[r²SCAN+rVV10] KMgP (P4/nmm): theoretical min. direct gap = 2.37 eV
[HSE06] BaAl2Se2S2 (Fddd): theoretical min. direct gap = 4.18 eV, mass per unit volume = 3.61 g cm⁻³, energy above the convex hull of competing phases = 11 meV per atom
[HSE06] scheelite-type NaBiW2O8 (I-4): theoretical min. direct gap = 4.70 eV; vs measured: NaBiW2O8 (alloy, I41/a): band gap 3.6 eV (10 K, optical transmission)
[r²SCANh] Cu2GaTe2I (I-4m2): theoretical min. direct gap = 1.00 eV, mass per unit volume = 5.84 g cm⁻³
[HSE06] K2NaAlAs2 (Ibam): theoretical min. direct gap = 2.09 eV
[r2SCAN] Cu3PtO4 (P2/c): theoretical min. direct gap = 0.39 eV
[HSE06] KSrTaO4 (P1): theoretical min. direct gap = 5.29 eV, mass per unit volume = 4.93 g cm⁻³
[HSE06] LiMn2Te2I (Cmc2_1): theoretical min. direct gap = 3.53 eV
[HSE06] Ba2HfSiO6 (Fm-3m): theoretical min. direct gap = 5.75 eV, theoretical band gap in the presence of spin-orbit coupling = 5.68 eV, mass per unit volume = 7.76 g cm⁻³, energy above the convex hull of competing phases = 187 meV per atom
[r2SCAN] Li2B4O7 (C2): theoretical min. direct gap = 6.17 eV; vs measured: Li2B4O7 (I41cd): optical gap 7.3 eV (absorption edge)
[PBE] RhPS (R3): theoretical min. direct gap = 1.71 eV
[r²SCAN+U] NaLiV2O4 (Amm2): theoretical min. direct gap = 1.48 eV
[HSE06] Rb3YV2O8 (P-3m1): theoretical min. direct gap = 5.10 eV
[HSE06] RbTaS3 (Pnma): theoretical min. direct gap = 1.88 eV
[HSE06] Zr2ON2 (Fddd): theoretical min. direct gap = 2.39 eV
[HSE06] RbCu2Cl3 (Cmcm): theoretical min. direct gap = 3.55 eV, mass per unit volume = 3.35 g cm⁻³, energy above the convex hull of competing phases = -8 meV per atom
[HSE06] Li2CrMoS4 (P2/m): theoretical min. direct gap = 1.99 eV
[HSE06] NaLi2P (Fm-3m): theoretical min. direct gap = 3.26 eV
[HSE06] Mg4Mn2As2Te3 (R-3m): theoretical min. direct gap = 1.92 eV
[HSE06+D3] Na4BiO4Cl (C2/m): theoretical min. direct gap = 3.17 eV, mass per unit volume = 4.72 g cm⁻³, energy above the convex hull of competing phases = 66 meV per atom
[HSE06] KSbP2Se6 (P2_1): theoretical min. direct gap = 2.62 eV
[HSE06] Hg2S (Pnma): theoretical min. direct gap = 1.35 eV
[HSE06] CsAu3O2 (P-3m1): theoretical min. direct gap = 3.15 eV
[r2SCAN] SrFe2S4 (I4/m): theoretical min. direct gap = 1.56 eV